First-principles data

α-nickel(II) sulfide (space group P6_3/mmc), -1.2% biaxial strain in the (0001) plane; PBEsol; density of states within about 0.2 eV of the Fermi level: 0.599 states/eV per atom; mean Fermi velocity: 3.606 10⁵ m/s; energy relative to the unstrained cell: 3.007 meV/atom; mean in-plane stress, positive in tension: -3.017 GPa
h-BN (space group P63/mmc), -0.8% uniaxial strain along [11-20]; HSE06@PBE (remark: doubtful: the cell may not be fully relaxed); calculated band gap: 4.82 eV; vs experimental value: unstrained BN (hexagonal, P63/mmc): band gap 6.4 eV (approximate)
CoFe2Ni (space group Pmm2); EAM (force field); lowest optical phonon at the zone centre (negative if imaginary): 95.52 cm⁻¹
AgZn2InS4 (space group I-42m); SevenNet-0 (machine-learned potential); volume: 22.6 Å³ per atom
murashkoite (iron monophosphide), -1% biaxial strain in the (001) plane; PET-OMat-S (machine-learned potential) (remark: not the ground state); volume: 11.2 Å³ per atom; vs experimental value: unstrained FeP (Pnma): volume 11.80 Å³/atom (diffraction)
CrTaC2 (space group R-3m), spins alternating (11-20) planes; PBE; calculated band gap: 0.00 eV
LiScS2 (space group P-6m2); MACE-MPA-0 (machine-learned potential) (remark: without LO-TO splitting); highest zone-center phonon: 271 cm⁻¹
eta-Cu2In (space group P63/mmc); MACE-MPA-0 (machine-learned potential); volume: 15.5 Å³ per atom
tetragonal lanthanum oxyfluoride; PBE; volume: 16.3 Å³ per atom; vs experimental value: volume 16.32 Å³/atom (diffraction)
palladium silicide (Pd2Si) (space group Pnnm); WC; calculated band gap: 0.00 eV; vs experimental value: Pd2Si (P-62m): band gap 0 eV (a metal, no gap)
Al2PAs (space group R3m), +2.4% biaxial strain in the (0001) plane, other dimensions held; PBEsol; calculated band gap: 1.35 eV
InGaSe2 (space group I222), +2% biaxial strain in the (001) plane, other dimensions held; PBE; mean distance to the nearest neighbour: 2.723 Å; shortest distance from In to its first shell of neighbours: 2.653 Å; longest distance from In to its first shell of neighbours: 3.526 Å
TiHf2TaSi4 (space group Pmmm); PET-OMat-S (machine-learned potential); lowest optical phonon at the zone centre (negative if imaginary): -25.96 cm⁻¹
In4SeS3 (space group P-3m1); GLLB-SC; hole mass (harmonic mean over directions): 0.349 m_e
germania (GeO2) (space group I4/m); LDA (remark: doubtful: it includes the strain energy of another functional's geometry); energy relative to the rutile structure: 75.45 meV/atom
Ga5Al3N8 (space group P1); PBEsol; volume: 11.0 Å³ per atom